DFT results

Os3O6Br5Cl (Fmm2) by TM => density of states within about 0.4 eV of the Fermi level 0.671 states/eV per atom
Ga3AlAs3Sb (R3m), +1.2% biaxial strain parallel to (0001) by PBEsol => calculated band gap 0.00 eV
CaLaAuCu (F-43m) by PET-OMAD-S (machine-learned potential) => shear modulus (Hill average) 21.93 GPa, Young's modulus (Hill average) 58.48 GPa, elastic constant C11 83.96 GPa, elastic constant C12 45.72 GPa, elastic constant C44 24.03 GPa, Poisson's ratio (Hill average) 0.333
Ti6In2O (Fm-3m) by MS0 (remark: doubtful: it includes the strain energy of another functional's geometry) => formation energy -0.82 eV per atom
Fe9Co2Mn (P4/mmm) by MEAM (force field) => lowest optical phonon at the zone centre (negative if imaginary) 84.59 cm⁻¹
SrLaBiZrO6 (R3) by vdW-DF2 => median energy of the optical transitions 6.321 eV
Ca2IrZnC (P4/mmm) by PBEsol => elastic constant C33 413.0 GPa, elastic constant C44 29.47 GPa, Poisson's ratio (Hill average) 0.266, longitudinal speed of sound in a polycrystal 4.877 km/s, transverse speed of sound in a polycrystal 2.753 km/s, elastic Debye temperature 339.3 K
Lu6In2O (Fm-3m), -1% biaxial strain parallel to (001) by PET-MAD-S 1.6 (machine-learned potential) => energy relative to the unstrained cell 0.843 meV/atom, mean in-plane stress, positive in tension -0.661 GPa
WC (Fm-3m) by PET-MAD-S 1.6 (machine-learned potential) => shear modulus (Hill average) 125.2 GPa, Young's modulus (Hill average) 334.1 GPa, energy relative to the WC type structure 490.9 meV/atom, Poisson's ratio (Hill average) 0.335, longitudinal speed of sound in a polycrystal 5.664 km/s, transverse speed of sound in a polycrystal 2.821 km/s [observed: WC (P-6m2): shear modulus = 304 GPa (polycrystal, ultrasonic velocities to 14 GPa), Young's modulus = 720 GPa (298 K), Poisson's ratio = 0.21 (ceramic, typical value), longitudinal speed of sound = 6900 m/s, transverse speed of sound = 4.3 km/s (ceramic, hot-pressed, 2.8 wt% W2C, about 1% porosity)]
MgNiZn10 (Imm2) by HSE06 => density of states within about 0.4 eV of the Fermi level 0.168 states/eV per atom
In2TeSe (P3m1), P3m1 configuration, 17% heteroatomic pairs by HSE06+D3 => density 5.477 g/cm³, mean distance to the nearest neighbour 2.737 Å, lattice constant a 4.176 Å, lattice constant c 35.03 Å
C4H4GaI3N2 (P-1), -3.6% biaxial strain parallel to (010) by HSE06+D3(BJ) (remark: doubtful) => mean electron effective mass 3.83 electron masses